Calculations on Ag₂Br₂HgI₂ in P1 with GW (G0W0@r2SCAN) yield a calculated smallest direct gap of 2.768 eV.

With r²SCAN, we obtain for NbS₄Tl₃ in I4̄3m (remark: without LO-TO splitting) an ω_max(Γ) of 418 cm-1.

Calculations on NbS in P6̄m2 (+2% biaxial strain parallel to (101̄0)) with N12-SX yield a density of electronic states g(E) within roughly 0.2 eV on either side of the Fermi level of 0.505 states/eV per atom, a mean magnitude of the group velocity on the Fermi surface of 7.574 10⁵ m/s, an E_strained − E_unstrained of 14.72 meV per atom and a direction-averaged in-plane stress σip (positive for tension) of 7.849 GPa.

With PET-MAD-S 1.6 (machine-learned potential), we obtain for AlIrMo₆ in Pm3̄ an E_form of -0.22 eV/atom.

Calculations on In2AlGaSe4 in P1 with GGA-PBEsol (remark: doubtful) yield a harmonic average of the effective mass of holes over crystal directions of 0.511 mₑ.

Calculations on In2SnS5 in P1 (on the lattice of In2SnSe5) with r²SCAN yield a calculated electronic band gap of 1.77 eV.

With vdW-DF3-opt1, we obtain for MoSeTe in Pm a mean atomic volume of 23.1 Å^3/atom.

Calculations on Sr6Mg3ZnCu2 in Cmmm with r²SCAN yield an E_form of 0.00 eV/atom.

With PET-OMat-S (machine-learned potential), we obtain for BaHfSb₂ in R3̄m a wavenumber of the lowest-lying optical phonon at the Brillouin zone centre (negative if imaginary) of 73.44 cm-1.

With r²SCAN, we obtain for L10 PtV (+1% axial strain in the [001] direction) a wavenumber of the lowest-lying optical phonon at the Brillouin zone centre (negative if imaginary) of 167.6 cm-1.

Calculations on Cu₃Ti₂ in C2/m with SG4 yield a mean atomic volume of 13.5 Å^3/atom. As measured, Cu3Ti2 (I4/mmm) has a volume of 13.77 Å³/atom (diffraction).

With HSE, we obtain for PbTiO3 in C2/m a mass density of 7.061 g cm⁻³, an average distance from each atom to its closest neighbor of 1.942 Å, an a-axis length of 10.08 Å, a b of 3.807 Å, a c-axis length of 7.512 Å and a conventional unit cell angle β of 98.45 deg. Experimentally, PbTiO3 (P4mm) has a density of 7.94 g/cm³.

Calculations on MgN₂W in P6₃mc with PET-OMat-S (machine-learned potential) yield a mean atomic volume of 11.0 Å^3/atom.

Calculations on Ga₂InN₄Sb in R3m with GGA-PBEsol (remark: without LO-TO splitting) yield an ω_max(Γ) of 641 cm-1.

With vdW-DF3-opt2, we obtain for GaO₄P in I4̄ (+1.5% axial strain in the [110] direction) a mean atomic volume of 14.5 Å^3/atom. In experiments on unstrained GaO4P (P3121), the volume is 12.60 Å³/atom (173 K, diffraction).

Calculations on Mg₃O₅Sr₂ in Immm with HISS yield a calculated electronic band gap of 4.22 eV.